First-principles data

1. ReGe2 [#12]: r2SCAN formation energy from the elements 0.03 eV atom⁻¹ [measured: ReGe2 (phase not stated): formation enthalpy = -8.37 kJ/mol (vapor-tension measurements)]
2. GeVCl4 [I212121]: r²SCAN+U ρ 2.79 g cm⁻³
3. CaFeF5 [#15]: PBE formation energy from the elements -2.93 eV atom⁻¹
4. cubic K2SiF6 [Fm-3m]: an optimally tuned hybrid computed band gap Eg 13.70 eV [measured: optical gap = 9.6 eV (powder, 7.3 K, exciton peak in synchrotron VUV luminescence excitation spectrum)]
5. Hg2O [C2/c]: r²SCAN+rVV10 modulus of rigidity (G) 14 GPa, elastic modulus 38 GPa
6. K4S3 [R-3m]: r²SCAN+rVV10 formation energy from the elements -1.10 eV atom⁻¹
7. EuGaBS4 [#3]: r2SCAN formation energy from the elements -1.07 eV atom⁻¹
8. CuInSnS4 thiospinel [#74]: HSE06 computed minimum vertical gap between the valence and conduction bands 1.49 eV [measured: CuInSnS4 (I-4): band gap = 1.4 eV (nanostructure, UV-vis absorption)]
9. CsFeS2 [#71]: r²SCAN+rVV10 highest magnetic moment on any atom 3.24 μ_B, spontaneous magnetization 0.00 T
10. Ge2Sb2Te4Se [P-3m1]: r²SCAN+D4 net magnetic moment μ 0.00 μ_B/atom
11. BaSrBr2F2 [#99]: HSE06 computed band gap Eg 6.09 eV
12. NaHF(BF4) [#5]: r2SCAN cell volume per atom 11.6 A^3/atom
13. LiAlS2 [I41/amd]: r2SCAN modulus of rigidity (G) 48.1 GPa, elastic modulus 115 GPa
14. Bi2SeSF2 [#129]: r²SCAN with spin-orbit coupling r²SCAN band gap including spin–orbit coupling 1.08 eV
15. NaMoSbO6 [P21]: the learned potential PET-MAD, at its own relaxed structure and not DFT's MLIP-optimized volume 12.04 A^3/atom, formation energy after relaxation with a machine-learned potential only -1.833 eV atom⁻¹, MLIP hull distance at the MLIP-optimized geometry 71 meV atom⁻¹
16. AgCrF4 [#14]: r²SCAN+U highest magnetic moment on any atom 2.38 μ_B, spontaneous magnetization 0.00 T, energy of the lowest non-ferromagnetic order relative to the ferromagnetic state -1 meV per magnetic atom